compound, space group, case, functional, remark, ω_max(Γ) [cm⁻¹], experimental value
CaTiPt2Al, No. 119, -, HSE06, without LO-TO splitting, 333, -
CaNiAsN, No. 129, -, HSE06, without LO-TO splitting, 819, -
FrCsAt2, P4/mmm, +0.8% biaxial strain in the (001) plane, PBEsol, without LO-TO splitting, 52, -
ZnInGaSe2STe, P1, -, PET-MAD-S 1.6 (machine-learned potential), without LO-TO splitting, 313, -
ZnCdSn2P3As, No. 1, biaxially strained by +1% in the (001) plane, PBEsol, without LO-TO splitting, 333, -
ScV3Ru4, No. 123, -, MACE-MPA-0 (machine-learned potential), without LO-TO splitting, 334, -
MgCd3Hg2S6, No. 156, +0.8% axial strain in the [11-20] direction, PBEsol, without LO-TO splitting, 356, -
Pb3HgTe4, C2/m, -, PET-OMAD-S (machine-learned potential), without LO-TO splitting, 109, -
Hf5S3Se5Te2, No. 156, "under biaxial strain of +4.5% in the (0001) plane, other dimensions fixed", r2SCAN+D3(BJ), without LO-TO splitting, 284, -
Cd3HgTl4Cl4, No. 121, "under biaxial strain of +2.4% in the (001) plane, other dimensions fixed", PBEsol, without LO-TO splitting, 107, -
Ti3Zn2In, No. 65, -, r2SCAN, without LO-TO splitting, 261, -
Ga2Al2NSb3, No. 160, -, PBEsol, without LO-TO splitting, 691, -
In5PAsSb3, No. 44, -, r2SCAN, without LO-TO splitting, 280, -
AcF2I, No. 164, -2.4% axial strain in the [1-100] direction, rVV10, without LO-TO splitting, 340, -
Na2LaBiS4, No. 10, +1.5% axial strain in the [100] direction, PBEsol, without LO-TO splitting, 257, -
AgCdI3, No. 12, -, rVV10, without LO-TO splitting, 142, -
Ba3Lu2S6, No. 139, -, r2SCAN, without LO-TO splitting, 360, -
LiNbO3-type magnesium titanate, -, -, PET-OMAD-S (machine-learned potential), without LO-TO splitting, 772, "MgTiO3 (R-3): highest zone-centre phonon = 714 cm⁻¹ (powder, 293 K, Raman spectroscopy)"
Sn2CSi, No. 160, -, r2SCAN, without LO-TO splitting, 781, -
gadolinium pyrosilicate (Gd2Si2O7), No. 12, biaxially strained by +0.75% in the (100) plane, r2SCAN, without LO-TO splitting, 1068, -
WInO4, P21/c, -, r2SCAN, without LO-TO splitting, 747, -
RbLiSnCl6, P312, at 2 GPa, PBEsol, without LO-TO splitting, 338, -
Rb2PdTeSe, No. 44, -, PBEsol, without LO-TO splitting, 217, -
TaPt, No. 123, -, PBEsol, without LO-TO splitting, 162, -